Computed values

GGA-PBEsol predicts that the Ta(Y) defect (site 4 of 4) in Ba3Y4O9 (No. 146) (25% Ta) has a computed widest gap near the Fermi level of 2.991 eV and a computed gap between filled and empty levels of 0.022 eV. Experiment gives undoped Ba3Y4O9 (R3) a band gap of 5.59 eV (powder, diffuse reflectance).

r²SCAN+D3(BJ)-ATM gives the neutral V(N) defect (site 1 of 4) in In3AlN4 (No. 31) (32-atom cell) a computed widest gap near the Fermi level of 1.188 eV and a computed gap between filled and empty levels of 0.000 eV.

HSE predicts that In substituting for Sn (site 1 of 2) in MgZnSn2As4 (I-4) (1 in 10) (remark: doubtful: the k-mesh, or the interpolation on it, may be too coarse) has a computed widest gap near the Fermi level of 0.936 eV.

r²SCAN gives K2MgCl2I2 (No. 139) a computed widest gap near the Fermi level of 4.359 eV and a computed gap between filled and empty levels of 4.359 eV.

HSE predicts that the Sn(Tl) defect in CrVO4-type thallic phosphate (1 in 6) has a computed widest gap near the Fermi level of 2.292 eV and a computed gap between filled and empty levels of 0.000 eV.

HSE gives the Sn(Al) defect in InAlPAs (No. 24) (1 in 8) a computed widest gap near the Fermi level of 1.585 eV and a computed gap between filled and empty levels of 0.000 eV.

r²SCAN gives the neutral Ga(In) defect (next to 2 P and 2 Sb) in In2Ga3P2Sb3 (No. 8) (30-atom cell) a computed widest gap near the Fermi level of 0.201 eV and a computed gap between filled and empty levels of 0.201 eV.

DD-RSH-CAM predicts that the As(O) defect in ringwoodite (dimagnesium silicate) (1 in 16) (remark: doubtful: the run may have ended in a false, metastable or unconverged electronic or spin state) has a computed widest gap near the Fermi level of 1.517 eV and a computed gap between filled and empty levels of 0.000 eV. Measurements on undoped Mg2SiO4 (forsterite, Pnma) find a band gap of 8.4 eV (single crystal).

HSE gives VNbO4 (C2/c) a computed widest gap near the Fermi level of 2.113 eV, a computed gap between filled and empty levels of 2.113 eV and a largest spin moment on one atom of 1.621 μB.

M06-SX gives Tl substituting for In (site 1 of 4) in In4Ga4Se7Te (P1) (1 in 8) a computed widest gap near the Fermi level of 0.723 eV and a computed gap between filled and empty levels of 0.723 eV.

GW (G0W0 from r²SCAN) predicts that the Zr(Cd) defect in wurtzite-stannite Cu2CdSiS4 (1 in 4) has a computed widest gap near the Fermi level of 1.481 eV. When undoped Cu2CdSiS4 (orthorhombic, Pmn21) is measured, the band gap is 2.45 eV.

HSE gives SiGe3N4O2 (No. 1) a computed widest gap near the Fermi level of 4.965 eV and a computed gap between filled and empty levels of 4.965 eV.

HSE predicts that the N(O) defect (next to 1 Sn) in calcium metastannate (No. 14) (1 in 24) has a computed widest gap near the Fermi level of 2.756 eV, a computed gap between filled and empty levels of 2.756 eV, a net spin moment of the cell of 1 μB and a largest spin moment on one atom of 0.728 μB. In experiments on undoped CaSnO3 (Pnma), the optical gap is 4.44 eV (at an unstated temperature).

AM05 gives a neutral Zn vacancy (site 1 of 3) in MgZnSe2 (Cm) (24-atom cell) a computed widest gap near the Fermi level of 1.648 eV and a computed gap between filled and empty levels of 0.000 eV.

r²SCANh predicts that the neutral Zn(i) defect in Zn6SSe2Te3 (No. 8) (24-atom cell) has a computed widest gap near the Fermi level of 1.032 eV and a computed gap between filled and empty levels of 1.032 eV.

HSE gives the Se(Te) defect (site 6 of 7) in W4STe7 (No. 6) (1 in 14) a computed widest gap near the Fermi level of 0.970 eV and a computed gap between filled and empty levels of 0.970 eV.

r²SCAN+rVV10 gives the neutral V(Se) defect (site 4 of 5) in Hf2ZrSn2Se10 (No. 164) (45-atom cell) (remark: doubtful: the moment doesn't fit the electron count, so bands are partly filled on this k-mesh) a computed widest gap near the Fermi level of 0.409 eV and a computed gap between filled and empty levels of 0.000 eV.

vdW-DF-C09 predicts that the Ga(Zn) defect in CdZnTe2 (No. 160) (under -3% of biaxial strain in the (0001) plane ({111} on the underlying cubic axes), 1 in 7) has a computed widest gap near the Fermi level of 0.434 eV and a computed gap between filled and empty levels of 0.000 eV.

DD-RSH-CAM predicts that KAs4O6Br (No. 191) has a computed widest gap near the Fermi level of 5.644 eV and a computed gap between filled and empty levels of 5.644 eV.

RS-DDH predicts that the neutral Hg(Ag) defect (site 1 of 2) in β-silver mercuric iodide (35-atom cell) has a computed widest gap near the Fermi level of 1.072 eV, a computed gap between filled and empty levels of 0.841 eV, a net spin moment of the cell of 1 μB and a largest spin moment on one atom of 0.278 μB. In the lab, Ag2HgI4 (I-4) shows a band gap of 2.45 eV (nanostructure, diffuse reflectance).

DD-RSH-CAM predicts that wurtzite magnesium telluride (No. 186) has a computed widest gap near the Fermi level of 3.683 eV and a computed gap between filled and empty levels of 3.683 eV. Measurements on it find a band gap of 3.49 eV (β, wurtzite, direct).

revTPSS gives KBe4As3 (No. 123) a computed widest gap near the Fermi level of 0.434 eV and a computed gap between filled and empty levels of 0.434 eV.

DD-r²SCANH gives KCu2TaSe4 (No. 6) a computed widest gap near the Fermi level of 2.945 eV and a computed gap between filled and empty levels of 2.945 eV.

HISS gives Be substituting for Mg (site 1 of 2) in MgBiO3 (R3) (1 in 8) a computed widest gap near the Fermi level of 2.416 eV and a computed gap between filled and empty levels of 2.416 eV.